Calculated properties

W2NCl8 [P-1] / rev-vdW-DF2 (remark: doubtful) / density of states N(E) averaged over approximately E<sub>F</sub> ± 0.4 eV: 0.422 states/eV per atom
ScNi<sub>5</sub> [P6/mmm], +2.4% (10-10) biaxial strain / PBE / cell length c: 4.059 Å / density: 7.052 g cm⁻³ / average nearest-neighbour interatomic distance: 2.439 Å / smallest first-neighbour distance of nickel: 2.357 Å / distance from Ni to its farthest first-shell neighbor: 2.459 Å / strain perpendicular to the (10-10) plane: -1.790 % [measured: unstrained ScNi5 (P6/mmm): a = 4.69, c = 3.887 Å (diffraction)]
cristobalite-type AlPO<sub>4</sub> [I-4] / PBE / electron effective mass m*: 0.56 m_0
SrCoPt3As6 [C2/c] / PBE / maximum site-projected spin moment: 0.000 μB
GaAl2Sb3 [P3m1] / GW (G0W0 from PBE) / calculated VBM–CBM gap: 0.83 eV
MoSSe, 2D form / PBEsol (remark: without LO-TO splitting) / highest Γ-point phonon frequency: 428 cm^-1
MgTa2O6 [Cmmm] / SevenNet-0 (machine-learned potential) / volume per atom: 11.8 Å3/atom [measured: MgTa2O6 (P42/mnm): volume = 11.38 Å³/atom (diffraction)]
Si<sub>4</sub>C [Imma] / PBEsol / enthalpy of formation: 0.49 eV per atom
PtPdSi<sub>2</sub> [Pmn2<sub>1</sub>], -1% (010) biaxial strain / LDA / volume per atom: 14.4 Å3/atom
Co4Pt3Pd [Pmmm] / LDA / magnetization M: 1.06 μ_B/atom
Al4AsP3 [P-43m] / PBE / bulk modulus: 79 GPa
MgZn4O5 [Cm], -0.5% biaxial strain in the (100) plane / r2SCAN / calculated smallest valence-to-conduction band gap at the same k-point: 1.591 eV [measured: Zn0.8Mg0.2O (alloy, Fm-3m): smallest direct gap = 4.73 eV (film, abstract says band gap)]
Au2Mn2AsSb [P4mm] / PET-OMat-S (machine-learned potential) / c<sub>11</sub>: 102.7 GPa / c<sub>12</sub>: 110.2 GPa / c<sub>13</sub>: 62.25 GPa / c<sub>33</sub>: 120.8 GPa / c<sub>44</sub>: 8.08 GPa
W<sub>2</sub>MoO<sub>9</sub> [Cmmm], (001) biaxial strain, ε<sub>∥</sub> = -2.25%, ε<sub>⊥</sub> = 0 / PET-MAD-S 1.6 (machine-learned potential) / energy relative to the unstrained structure: 22.87 meV per atom / mean in-plane stress (negative in compression): -11.36 GPa
Co<sub>2</sub>Si [P6<sub>3</sub>/mmc], pressure: 4 GPa / PET-OMAD-S (machine-learned potential) / volume per atom: 10.1 Å3/atom [measured: Co2Si (Pnma) at ambient pressure: volume = 10.89 Å³/atom (diffraction)]
GaAlSb<sub>2</sub> [P-4m2] / PBE / calculated VBM–CBM gap: 0.35 eV
Cu4SiCS6 [C2] / optB88-vdW / directional harmonic mean hole mass ⟨1/m<sub>h</sub>*⟩⁻¹: 0.645 m_0
InAl<sub>2</sub>N<sub>3</sub> [P3m1], at the lattice parameters of GaAl<sub>2</sub>N<sub>3</sub> / MACE-MPA-0 (machine-learned potential) / bulk modulus: 248 GPa
MgZn<sub>3</sub>S<sub>4</sub> [Pmn2<sub>1</sub>] / SevenNet-l3i5+D3(BJ) (machine-learned potential) / volume per atom: 20.2 Å3/atom
BiSb3Se2Te4 [R3m], +3% biaxial strain in the (0001) plane / PBE+D3(BJ) / lattice constant a: 4.344 Å / cell length c: 56.71 Å / density: 6.678 g cm⁻³ / average nearest-neighbour interatomic distance: 3.013 Å / smallest first-neighbour distance of bismuth: 3.058 Å / distance from Bi to its farthest first-shell neighbor: 3.110 Å
SnReTe<sub>4</sub> [P3m1] / rev-vdW-DF2 / enthalpy of formation: 0.16 eV per atom
ScGa2Al2N5 [R3m] / PBE / electron effective mass m*: 0.24 m_0
Fe [Fm-3m] / LDA / bulk modulus: 345 GPa [measured: Fe (bcc, Im-3m): bulk modulus = 168.3 GPa]
ScInGa<sub>2</sub>O<sub>6</sub> [R3], +2.4% (0001) biaxial strain / PBEsol / volume per atom: 11.1 Å3/atom